{"compound": "lanthanum niobium oxide (La6NbO12)", "space_group": "R-3, no. 148", "method": "MACE-MPA-0 (machine-learned potential)", "C44 [GPa]": 40.52, "Poisson's ratio (Hill)": 0.331, "longitudinal wave speed cL in a polycrystal [km/s]": 5.229, "vt (polycrystal) [km/s]": 2.629, "Debye characteristic temperature from elastic data [K]": 346.2}
{"compound": "V3Cr5", "space_group": "P4/mmm", "method": "PET-OMat-S (machine-learned potential)", "C44 [GPa]": 47.47, "Poisson's ratio (Hill)": 0.352, "longitudinal wave speed cL in a polycrystal [km/s]": 6.609, "vt (polycrystal) [km/s]": 3.155, "Debye characteristic temperature from elastic data [K]": 459.7}
{"compound": "intermetallic Ti3MoNi2", "space_group": "P4/mmm, no. 123", "method": "PET-OMat-S (machine-learned potential)", "C44 [GPa]": 36.71, "Poisson's ratio (Hill)": 0.367, "longitudinal wave speed cL in a polycrystal [km/s]": 5.589, "vt (polycrystal) [km/s]": 2.560, "Debye characteristic temperature from elastic data [K]": 353.2}
{"compound": "wurtzite ZnO", "space_group": "P63mc, no. 186", "method": "r2SCAN", "C44 [GPa]": 38.09, "Poisson's ratio (Hill)": 0.372, "longitudinal wave speed cL in a polycrystal [km/s]": 6.002, "vt (polycrystal) [km/s]": 2.709, "Debye characteristic temperature from elastic data [K]": 399.4, "measured": "C44 = 42.5 GPa (at room temperature, on a single crystal), Poisson's ratio = 0.357 (zincite), longitudinal speed of sound = 6400 m/s (hexagonal, point group 6mm, single crystal, extensional mode), transverse speed of sound = 2.86 km/s (298 K), Debye temperature = 416 K (wurtzite, calorimetric, low-temperature limit)"}
{"compound": "tungsten ruthenium boride (WRuB4)", "space_group": "P-6m2, no. 187", "method": "PET-MAD-S 1.6 (machine-learned potential)", "C44 [GPa]": 191.0, "Poisson's ratio (Hill)": 0.199, "longitudinal wave speed cL in a polycrystal [km/s]": 7.339, "vt (polycrystal) [km/s]": 4.497, "Debye characteristic temperature from elastic data [K]": 706.6}
{"compound": "intermetallic FeCo4Ga5", "space_group": "P4/mmm, no. 123", "method": "PET-OMat-S (machine-learned potential)", "C44 [GPa]": 101.6, "Poisson's ratio (Hill)": 0.326, "longitudinal wave speed cL in a polycrystal [km/s]": 5.456, "vt (polycrystal) [km/s]": 2.773, "Debye characteristic temperature from elastic data [K]": 404.2}
{"compound": "lanthanum gold nitride (LaAuN)", "space_group": "P4/nmm, no. 129", "method": "PET-OMat-S (machine-learned potential)", "C44 [GPa]": 37.49, "Poisson's ratio (Hill)": 0.312, "longitudinal wave speed cL in a polycrystal [km/s]": 3.964, "vt (polycrystal) [km/s]": 2.070, "Debye characteristic temperature from elastic data [K]": 260.2}
{"compound": "intermetallic RhZn2Ga", "space_group": "P63/mmc, no. 194", "method": "PET-OMat-S (machine-learned potential)", "C44 [GPa]": 34.18, "Poisson's ratio (Hill)": 0.351, "longitudinal wave speed cL in a polycrystal [km/s]": 4.449, "vt (polycrystal) [km/s]": 2.129, "Debye characteristic temperature from elastic data [K]": 284.8}